Computed values

rock-salt ZrN, -1.5% biaxial strain parallel to (001) / MACE-MPA-0 (machine-learned potential) / average volume per atom: 12.0 Å³ per atom; vs expt.: unstrained ZrN (Fm-3m): volume = 11.99 Å³/atom (diffraction)
scandium vanadium carbide ScVC<sub>2</sub> (space group R-3m, #166) / DFT (PBE) / average volume per atom: 10.5 Å³ per atom
titanium tantalum nitride TiTaN<sub>2</sub> (space group P4/mmm, #123) / AM05 / average volume per atom: 9.9 Å³ per atom
barium lead titanium oxide BaPbTi<sub>2</sub>O<sub>6</sub> (space group P4mm, #99) / MACE-MPA-0 (machine-learned potential) / average volume per atom: 14.3 Å³ per atom